zinc-blende GaSb [F-43m], +3% biaxial strain in the (110) plane / PBEsol (remark: without LO-TO splitting) / top optical phonon 210 cm⁻¹ [experimental value: unstrained GaSb (zinc blende, F-43m): highest zone-centre phonon = 225.6 cm⁻¹ (Raman scattering)]
La₂IrNi [R3m] / HSE06+D3(BJ) (remark: doubtful) / mean Fermi velocity 3.130 10⁵ m/s